Simulation summary

r2SCAN gives tetragonal lead cadmium fluoride (PbCdF₄) (P4/mmm) (P = 15 GPa) a volume per atom of 13.3 Å³ per atom.
r2SCAN gives orthorhombic As₄B₂In₃Sb (Imm2) (-3.6% uniaxial strain parallel to [100]) a volume per atom of 22.7 Å³ per atom.
PET-OMat-S (machine-learned potential) gives tetragonal Ta-Ti-Al-Mo compound TaTiAlMo₅ (I4mm) a volume per atom of 16.0 Å³ per atom.
r2SCAN+rVV10 predicts that HfMo3Se2Te6 (P3m1) has a volume per atom of 25.5 Å³ per atom.
PBEsol predicts that Ti3W2 (R-3m) has a volume per atom of 15.9 Å³ per atom.
PET-MAD-S 1.6 (machine-learned potential) gives tetragonal Y-Sc-Pd compound YSc₂Pd₃ (P4/mmm) ((001) biaxial strain, ε = +1.6%) a volume per atom of 19.4 Å³ per atom.
r2SCAN+rVV10 gives orthorhombic scandium nickel telluride (Sc₇Ni₂Te₂) (Imm2) (+3% uniaxial strain parallel to [100]) a volume per atom of 21.5 Å³ per atom.
PBEsol gives La2C2As4ClF (Pm) a volume per atom of 23.3 Å³ per atom.
PBEsol predicts that monoclinic Co-Au-Ag compound Co₃Au₃Ag₂ (Pm) has a volume per atom of 14.8 Å³ per atom.
SCAN predicts that monoclinic magnesium cadmium zinc sulfide (Mg₄CdZnS₆) (P2/m) has a volume per atom of 17.7 Å³ per atom.
LDA gives Sn4TeS7 (P3m1) (-1.5% biaxial strain in the (0001) plane) a volume per atom of 22.6 Å³ per atom.
PBEsol gives cubic palladium bromide (PdBr₂) (Pa-3) a volume per atom of 21.7 Å³ per atom. When PdBr2 (C2/c) is measured, the volume is 27.39 Å³/atom (diffraction).